When the Co-Ni-Al compound CoNiAl2 (Pmma) (+2% biaxial strain in the (010) plane) is calculated with DFT (PBEsol), the atomic volume is 12 Å^3/atom.

When the Ru-Ag-Cu-Ni compound Ru4Ag2CuNi5 (Cm) (Cm order with 44% unlike pairs) is calculated with DFT (PBEsol), the atomic volume is 13 Å^3/atom.

We ran hybrid DFT (HSE06) on the Cs-In compound CsIn3 (I-4m2) (-1.5% uniaxial strain along [001]) and found that its atomic volume is 36 Å^3/atom. As measured, unstrained CsIn3 (I-4m2) has a volume of 34.77 Å³/atom (diffraction).

When molybdenum tantalum sulfide (MoTaS4) (P-6m2) is calculated with rev-vdW-DF2, the atomic volume is 19 Å^3/atom.